{"compound": "CaF2", "space_group": "Fm-3m", "measured": "longitudinal speed of sound 6800 m/s, transverse speed of sound 3.659 km/s (fluorite, 298 K, Hill average of single-crystal constants, pulse ultrasonic), Debye temperature 470 K (calorimetric, Debye fit near T = 0.3 theta)", "method": "r²SCAN+rVV10", "longitudinal elastic wave velocity [km/s]": 6.86, "shear-wave speed [km/s]": 3.73, "Debye temperature θD [K]": 520}
{"compound": "chalcopyrite AgGaS2", "measured": "Debye temperature 255 K (T -> 0 K)", "method": "OFR2", "longitudinal elastic wave velocity [km/s]": 4.55, "shear-wave speed [km/s]": 1.99, "Debye temperature θD [K]": 239}
{"compound": "cubic CoSe2", "measured": "Debye temperature 345 K (calorimetric, low-temperature specific heat)", "method": "PBEsol", "longitudinal elastic wave velocity [km/s]": 5.57, "shear-wave speed [km/s]": 3.24, "Debye temperature θD [K]": 426}
{"compound": "half-Heusler MnNiSb", "space_group": "F-43m", "measured": "Debye temperature 312 K (bulk, from wave vector dependent scattering, inelastic neutron scattering)", "method": "revPBE+D3", "remark": "D3 may have made this false", "longitudinal elastic wave velocity [km/s]": 5.00, "shear-wave speed [km/s]": 2.65, "Debye temperature θD [K]": 346}
{"compound": "orthorhombic I", "space_group": "Cmce, #64", "measured": "Debye temperature 106 K (measured at about half the Debye temperature)", "method": "vdW-DF-cx", "longitudinal elastic wave velocity [km/s]": 2.36, "shear-wave speed [km/s]": 1.43, "Debye temperature θD [K]": 124}
{"compound": "InP", "measured": "longitudinal speed of sound 5.13 km/s (zincblende, 300 K), transverse speed of sound 3.103 km/s (zincblende, 300 K, one of two shear modes), Debye temperature 321 K", "method": "vdW-DF2", "longitudinal elastic wave velocity [km/s]": 4.43, "shear-wave speed [km/s]": 2.53, "Debye temperature θD [K]": 272}
{"compound": "hexagonal ReB2", "measured": "Debye temperature 738 K (polycrystal, 300 K, from elastic constants, resonant ultrasound spectroscopy)", "method": "revPBE", "longitudinal elastic wave velocity [km/s]": 7.45, "shear-wave speed [km/s]": 4.65, "Debye temperature θD [K]": 721}
{"compound": "EuRu4Sb12", "space_group": "Im-3", "measured": "Debye temperature 262 K (filled skutterudite, single crystal, calorimetric, fitted together with an Einstein mode)", "method": "r²SCAN+D3", "longitudinal elastic wave velocity [km/s]": 4.60, "shear-wave speed [km/s]": 2.52, "Debye temperature θD [K]": 289}
{"compound": "gamma-CuI", "measured": "longitudinal speed of sound 2.797 km/s (zincblende, single crystal, 300 K, Hill average of single-crystal constants, ultrasonic pulse), Debye temperature 165 K (from elastic constants, from the elastic constants measured by Hanson et al.)", "method": "PBE", "longitudinal elastic wave velocity [km/s]": 3.24, "shear-wave speed [km/s]": 1.64, "Debye temperature θD [K]": 178}
{"compound": "zinc-blende ZnS", "space_group": "F-43m", "measured": "longitudinal speed of sound 5.4 km/s (from the elastic moduli and density), transverse speed of sound 2.776 km/s (295 K, Voigt-Reuss-Hill average of measured elastic constants), Debye temperature 339 K (calorimetric, low-temperature heat capacity)", "method": "optB88-vdW", "longitudinal elastic wave velocity [km/s]": 5.34, "shear-wave speed [km/s]": 2.84, "Debye temperature θD [K]": 343}
{"compound": "rhombohedral B4C", "measured": "longitudinal speed of sound 14.04 km/s (ceramic, ultrasonic), transverse speed of sound 8.78 km/s (ceramic, 298 K, hot-pressed, 97% purity, about 99% dense, unstressed, ultrasonic pulse-echo), Debye temperature 1370 K (calorimetric)", "method": "r²SCAN+D3", "longitudinal elastic wave velocity [km/s]": 14.0, "shear-wave speed [km/s]": 8.70, "Debye temperature θD [K]": 1464}
{"compound": "orthorhombic ZnSb", "space_group": "Pbca", "measured": "longitudinal speed of sound 4.088 km/s (polycrystal, 295 K, ultrasonic pulse-echo), transverse speed of sound 2.25 km/s (at room temperature, from ultrasonic elastic constants), Debye temperature 248 K (orthorhombic ZnSb, single crystal, calorimetric, heat capacity)", "method": "MS2", "longitudinal elastic wave velocity [km/s]": 3.91, "shear-wave speed [km/s]": 2.20, "Debye temperature θD [K]": 253}